Simulation summary

In the lab, LaYS3 (P21/m) shows a band gap of 2.0 eV (at an unstated temperature). HSE gives LaYS3 (Cmc21) a theoretical band gap of 1.61 eV.
HSE gives hexagonal CsBiF<sub>4</sub> (P6<sub>3</sub>/mmc, #194) a theoretical band gap of 6.17 eV.
HSE predicts that triclinic KNaS<sub>2</sub>O<sub>7</sub> (P1, #1) has a theoretical band gap of 7.23 eV.
When Ga0.5Al1.5O3 (alloy, R-3c) is measured, the band gap is 7.88 eV (film, XPS energy-loss onset). HSE gives rhombohedral ordered Ga<sub>0.5</sub>Al<sub>1.5</sub>O<sub>3</sub> (R3, #146) a theoretical band gap of 6.84 eV.
r²SCAN+rVV10 gives orthorhombic KBa<sub>2</sub>ScS<sub>4</sub> (Cmmm, #65) a theoretical band gap of 2.18 eV.
Experiment gives RuSbTe (P21/c) a band gap of 0.5 eV (thermal gap, from data above 500 K, resistivity vs temperature). HSE predicts that arsenopyrite-type RuSbTe has a theoretical band gap of 1.51 eV.
HSEsol predicts that NaBaInP2 (I-4m2) has a theoretical band gap of 0.93 eV.
DD-r²SCANH predicts that rhombohedral Be<sub>2</sub>(BO<sub>3</sub>)F (R-3c, #167) has a theoretical band gap of 11.00 eV.
r²SCAN predicts that orthorhombic Li<sub>2</sub>SiS<sub>3</sub> (Cmc2<sub>1</sub>, #36) has a theoretical band gap of 3.47 eV.
r²SCAN predicts that ThTaO4Cl (P-1) has a theoretical band gap of 4.91 eV.
HSE gives CuZn2GaSe4 (I-4) a theoretical band gap of 1.74 eV.
HSE predicts that orthorhombic CuSiNS (Pca2<sub>1</sub>, #29) has a theoretical band gap of 3.02 eV.
r²SCAN+U predicts that monoclinic KMnFeF<sub>7</sub> (C2/c, #15) has a theoretical band gap of 1.57 eV.
GGA-PBE gives orthorhombic Cs<sub>2</sub>Li<sub>2</sub>SnSe<sub>4</sub> (Ibam, #72) a theoretical band gap of 1.93 eV.
HSE predicts that orthorhombic CsCuHfTe<sub>2</sub>S (Cmcm, #63) has a theoretical band gap of 0.64 eV.
r²SCAN gives rhombohedral Tl<sub>2</sub>Pb<sub>3</sub>Se<sub>4</sub> (R-3m, #166) a theoretical band gap of 0.38 eV.